PET-MAD-S 1.6 (machine-learned potential) predicts that trigonal Zn3SeTe2 [P3m1] has a minimum optical phonon frequency ω_min at the Γ point (imaginary modes negative) of 43.15 cm-1. PET-MAD-S 1.6 (machine-learned potential) gives Ti2Ga [P63/mmc] an average volume per atom of 16 A^3/atom. In the lab, Ti2Ga (P63/mmc) shows a volume of 16.15 Å³/atom (diffraction). PBE+D3(BJ) gives hcp Zn [P63/mmc] a density of electronic states g(E) within roughly 0.2 eV on either side of the Fermi level of 0.188 states/eV per atom and a Fermi-surface average of vF of 14.76 10⁵ m/s. GGA-PBEsol gives a Li atom occupying a Na lattice site in tetragonal Na2Ti2Sb2O [I4/mmm] (sublattice concentration 1/10) a substitution energy of -0.2 eV. GGA-PBE predicts that bcc Fe(110) [Im-3m] (17.7 Å slab) has a net magnetic moment μ of 2.3 μB per atom. rSCAN gives tetragonal ordered BaZr0.5Ti0.5O3 [P4mm] an electron effective mass of 0.68 mₑ. MACE-MPA-0 (machine-learned potential) gives a substitutional O atom in tetragonal C [I4_1/amd] (doped at 1 in 32, biaxially strained by -1% in the (001) plane) a substitution energy of 3.3 eV. PBE+rVV10L gives a Cl atom occupying a C lattice site (next to 3 Hf and 3 Zr) in monoclinic HfZr4C2N3 [Cm] (sublattice concentration 1/6) a density of electronic states g(E) within roughly 0.4 eV on either side of the Fermi level of 0.284 states/eV per atom. optB88-vdW predicts that the (11-20) surface of CdZnSeTe [R3m] (6.4 Å film) has a specific surface energy of 0.4 J m⁻². PET-MAD-S 1.6 (machine-learned potential) predicts that trigonal Al6Sb2PAs3 [P31m] has a G_VRH of 36.10 GPa, a Young's modulus (Voigt–Reuss–Hill average) of 91.03 GPa, a maximum zone-centre vibrational frequency of the computational cell of 415.2 cm-1, a mixing energy relative to Al2PAs and Al2SbAs in the P3m1 structure of 0.147 meV atom⁻¹, a VRH Poisson's ratio of 0.261 and an empirically predicted hardness HV of 5.451 GPa. LDA predicts that tetragonal ordered In0.25Al0.75As(100) [I4/mmm] (5.4 Å slab) has a work function Φ of 5.1 eV. r²SCAN gives orthorhombic ordered W0.5Mo0.5GeSi(100) [Cmmm] (9.3 Å slab) a work function Φ of 4.3 eV.